According to DFT (r2SCAN), Pd4Ge3As9(02-21) surface (No. 146) (remark: on the GeAs3 side of (02−21), with the saddle 0.34 eV below the gas) has an Ea(H2S(g) dissociative adsorption, r2SCAN) of 0.00 eV. According to DFT (r2SCAN), Pd3Th (No. 194) has a formation enthalpy of -0.94 eV/atom. At the r2SCAN+rVV10 level, rhombohedral perovskite AlBiO3 shows a formation enthalpy of -2.34 eV/atom. At the DFT (r2SCAN) level, Zn2PCl(100) surface (No. 33) shows an E_surf of 0.39 J/m². According to hybrid DFT (HSE06), InGaTe2 (R3m) has a calculated minimum direct band gap of 1.07 eV and a calculated band gap with SOC of 0.95 eV. According to hybrid DFT (HSE06), Hf3YN5 (No. 63) has a magnetization M of 0.00 μB per atom. At the r2SCAN+rVV10 level, WBeO4N4 (No. 8) shows a ρ_calc of 4.21 g/cc and a cohesion energy of 5.78 eV/atom. According to r2SCAN+rVV10, InY3Se5 (No. 10) has a magnetization M of 0.00 μB per atom. At the r2SCAN+rVV10 level, GaGe2Bi (I-42d) shows a modulus of rigidity of 31 GPa and an E-modulus of 79 GPa. According to DFT (r2SCAN), Pd8TaTi2Hf3 (No. 123) has a volume per atom of 16.6 Å^3/atom. According to DFT (r2SCAN), TiAgAu (Pnma) has a volume per atom of 16.9 Å^3/atom. According to DFT (r2SCAN), SrPt5Si (P4/mmm) has a magnetization M of 0.00 μB per atom. At the DFT (r2SCAN) level, WTaBC(010) surface (No. 63) shows a r2SCAN molecular adsorption energy of H2O of -0.85 eV. According to evGW0, CuGeSiP3 (No. 9) has a calculated Eg of 0.66 eV. At the DFT (r2SCAN) level, Ag24Pd11La (No. 8) shows a volume per atom of 16.9 Å^3/atom. At the hybrid DFT (HSE06) level, AlTe (No. 194) shows a calculated Eg of 1.94 eV. According to hybrid DFT (HSE06), ZnAgLiSiO4 (No. 82) has a calculated minimum direct band gap of 3.77 eV and a calculated band gap with SOC of 2.82 eV. According to DD-r2SCANH, ScLiS2 (No. 166) has an excess of the smallest direct bandgap over the fundamental bandgap at the DD-r2SCANH level of 1.10 eV. According to a search for hops corrected in HSE06 (with a learned potential, which alone relaxed some or all structures), Ni7Al2O10 (P-1) (ion: Cu, by: interstitial, directions: 1) has a HSE06 migration barrier of interstitial Cu along the lowest-energy path of 5.15 eV. According to hybrid DFT (HSE06), CaTh4(AsO4)6 (C2) has a calculated Eg of 5.82 eV. At the DFT (r2SCAN) level, the (0001) surface of Y3ZrTiSn3 (P-6c2) shows a r2SCAN molecular adsorption energy of CH4 of -0.32 eV. At the DFT (r2SCAN) level, Ni2ScP2 (No. 164) shows a formation enthalpy of -0.98 eV/atom. According to r2SCAN+rVV10, with faces that a learned potential relaxed and DFT didn't, Pr2TeSe2 (I-42d) has an E_form of a 5 nm particle from MLFF-relaxed slabs not re-relaxed in DFT of -1.843 eV/atom. According to DFT (r2SCAN), CrB-type NbB(010) surface has a vacuum work function of 3.92 eV. Experiment gives NbB (Cmcm) a work function of 3.61 eV (298 K). According to hybrid DFT (HSE06), ZrGe7O16 (No. 5) has a calculated minimum direct band gap of 5.73 eV, a ρ_calc of 3.46 g/cc and a decomposition energy (negative if stable) of 55 meV per atom. According to r2SCAN+rVV10, InPt2Sr2 (No. 15) has a volume per atom of 24.8 Å^3/atom. Experiment gives InPt2Sr2 (C2/c) a volume of 24.86 Å³/atom (diffraction). At the the study of a defect (r2SCAN, against HSE06's band edges) level, the point defect Cu_Mg in ordered Mg0.75Cd0.25O (No. 47) shows a defect formation energy E_f (EF at midgap, most favorable chemical potentials) of 0.37 eV. At the DFT (r2SCAN) level, GaAgSi3H2Br2Cl (No. 12) shows a formation enthalpy of -0.38 eV/atom. According to DFT (r2SCAN), Co3Nb2Ge(20-23) surface (No. 194) has an E_surf of 2.54 J/m². At the r2SCAN+rVV10 level, the (001) surface of Sr3GeO (Pnma) (remark: perhaps lowered by a distortion) shows an E_surf of 0.75 J/m². At the r2SCAN+D4 level, Nb7S2 (No. 139) shows a formation enthalpy of -0.53 eV/atom. According to DFT (r2SCAN), Ga5Os8Hf5 (No. 65) has a volume per atom of 15.7 Å^3/atom.